| Crystal | Space group | System | Method | Remark | Result | experiment |
|---|---|---|---|---|---|---|
| AlGaIn2O6 | Cm, #8 | - | MACE-MPA-0 (machine-learned potential) | - | heat of formation -2.15 eV per atom | - |
| defect chalcopyrite Ga2CdS4 | - | +3% uniaxial strain along [100] | DFT-PBEsol | - | volume per atom 22.6 Å^3/atom | unstrained Ga2CdS4 (I-4): volume = 22.37 Å³/atom (diffraction) |
| Co5Fe3Y2B2 | P6/mmm, #191 | - | DFT-PBE | - | largest on-site spin moment 1.960 μB | - |
| Cd8S3Se5 | P2/m, #10 | - | DFT-PBE | - | calculated band gap 0.00 eV | - |
| baddeleyite (ZrO2) | - | -1.5% biaxial strain in the (010) plane | DFT (LDA) | - | mh* (harmonic average over directions) 1.317 m_e; E_strained − E_unstrained 4.035 meV per atom; average in-plane stress (tensile positive) -3.708 GPa | - |
| RuNbO4 | Cmmm | +1.2% uniaxial strain along [100] | DFT (LDA) | - | volume per atom 10.9 Å^3/atom | - |
| Ti2SrCaO6 | Fm-3m, #225 | - | DFT-PBE | doubtful: it includes the strain energy of another functional's geometry | heat of formation -3.12 eV per atom | - |
| Ti3ZrSi4 | Pm, #6 | - | DFT-PBE | - | heat of formation -0.79 eV per atom | - |
| NiPd2PtSi4 | Pm, #6 | -1% biaxial strain in the (010) plane | DFT-PBEsol | - | largest Ni–ligand distance in the first coordination shell 2.815 Å; strain component in the direction normal to (010) 1.316 % | - |
| cubic PbCsBr3 | - | - | revPBE | - | mh* (harmonic average over directions) 0.186 m_e | PbCsBr3 (Pnma): hole mass = 0.26 m_e (angle-resolved photoelectron spectroscopy) |
| gamma'-MoC | - | on the lattice of MoN | DFT-PBEsol | - | mean density of states in a window of roughly ±0.2 eV centred on EF 0.323 states/eV per atom | - |
| MgZnPI | P3m1 | +1.6% biaxial strain in the (0001) plane | DFT-PBEsol | - | E_strained − E_unstrained 3.975 meV per atom; average in-plane stress (tensile positive) 1.458 GPa | - |
| In2Hf2O7 | C2/m | on the lattice of In2Ge2O7 | DFT-PBE | - | me* 0.43 m_e | - |
| SnZnN2 | R-3m, #166 | - | PBE+D3(BJ) | - | lowest zone-center optical phonon frequency (negative if imaginary) 97.03 1/cm | - |
| Ir2Sr | Fd-3m, #227 | - | optB88-vdW | - | calculated band gap 0.00 eV | band gap = 0 eV (Laves, a metal, no gap) |
| hcp Mg | P6_3/mmc, #194 | at 6 GPa | LDA (VWN) | doubtful | mean density of states in a window of roughly ±0.2 eV centred on EF 0.343 states/eV per atom | - |
| MnS | P6_3/mmc, #194 | at 5 GPa | DFT-PBE | - | calculated band gap 0.00 eV | - |
| TiHf2S6 | - | two-dimensional crystal, -0.5% biaxial strain in its plane | DFT-PBEsol | - | mean nearest-neighbour (NN) spacing 2.463 Å; thickness between the outermost atoms 2.970 Å; shortest bond length from Ti to its first coordination sphere 2.418 Å; largest Ti–ligand distance in the first coordination shell 2.437 Å | - |
| Dy3Mn2Ga3 | Cmcm | - | DFT-PBE | - | volume per atom 20.9 Å^3/atom | - |
| hexagonal close-packed Ir | - | - | DFT-PBEsol | - | volume per atom 14.1 Å^3/atom | Ir (Fm-3m): volume = 14.15 Å³/atom (diffraction) |
| Ta3RuO8 | R-3, #148 | - | AM05 | doubtful: it includes the strain energy of another functional's geometry | heat of formation -2.10 eV per atom | - |
| InScN2 | P3m1, #156 | - | GW (G₀W₀@PBE) | - | calculated band gap 2.04 eV | - |
| MgO | F-43m, #216 | - | DFT (r2SCAN) | - | VRH shear modulus G 46.35 GPa; VRH Young's modulus 124.3 GPa; C11 158.3 GPa; C12 115.6 GPa; C44 77.34 GPa | MgO (Fm-3m): shear modulus = 129 GPa; MgO (rock-salt, Fm-3m): Young's modulus = 300 GPa |
| GaBaLiP2 | I-4m2, #119 | -2% uniaxial strain along [001] | HSE06@PBE | - | calculated lowest direct bandgap 0.950 eV | - |